DFT results

Compound	Space group	Case	Method	Remark	Result	experiment
Ga2ZnSSe3	P1	-	PET-OMat-S (machine-learned potential)	-	compression modulus 38 GPa	-
HgSnSrO2I2	Cm	-	DFT (r2SCAN)	-	formation energy per atom -1.46 eV/atom	-
cubic perovskite HgCsF3	-	-3.6% isotropic strain within the (111) plane	DFT-PBEsol	-	conduction-band effective mass 0.31 m_0	-
SrCa3S4	P4/mmm	+0.75% uniaxial strain along [110]	DFT (r2SCAN)	-	static εr 11.5	-
SnAgCsCl6	P312	shear strain of +2.25% between the [11-20] and [1-100] directions	SOGGA11	-	calculated lowest direct bandgap 1.943 eV	-
Sn3ZrS7Se	P3m1	-	r²SCAN+D3(BJ)	-	conduction-band effective mass 0.57 m_0	-
Rb2CdI3Cl	Immm	on the lattice of Rb2MgI3Cl	DFT-PBEsol	without LO-TO splitting	top zone-centre optical mode 311 1/cm	-
NiCdGa	Amm2	-	HSE12s	doubtful: the k-mesh, or the interpolation on it, may be too coarse	mean density of states in a window of roughly ±0.2 eV centred on EF 0.303 states/eV per atom	-
Ge5SSeTe3	R3m	-	DFT-PBEsol	doubtful: it relaxed to a cell whose proportions differ from the given one's by over 8%; without LO-TO splitting	top zone-centre optical mode 295 1/cm	-
GeSi4	C2/m	-	GW (G₀W₀@r²SCAN)	-	calculated lowest direct bandgap 1.510 eV	-
AlAgSiTe2Se2	C2	-	DFT-PBEsol	-	formation energy per atom -0.34 eV/atom	-
rock-salt ZrN	-	shear strain of +2.25% between the [001] and [110] directions	AM05	-	lowest ω_opt(Γ) (< 0 if imaginary) 491.3 1/cm	-
Zr3C	R-3c	-	DFT (r2SCAN)	-	average volume per atom 19.1 Å3/atom	-
Zn6Au2CuNb3	Cmmm	-	DFT (r2SCAN)	-	formation energy per atom -0.16 eV/atom	-
Sr3GaO	Pm-3m	-	hybrid DFT (HSE06)	-	lowest ω_opt(Γ) (< 0 if imaginary) 79.02 1/cm	-
CsCl-type AlNi	-	+1% axial strain in the [110] direction	optB88-vdW	-	average volume per atom 12.1 Å3/atom	unstrained AlNi (Pm-3m): volume 11.96 Å³/atom (diffraction)